How well do first-principles methods describe PtSn(NH3)4Cl6 (Cmce)?

Volume: calculated: r2SCAN+rVV10 13.75 Å³/atom | expt.: 14.23 Å³/atom (295 K, diffraction)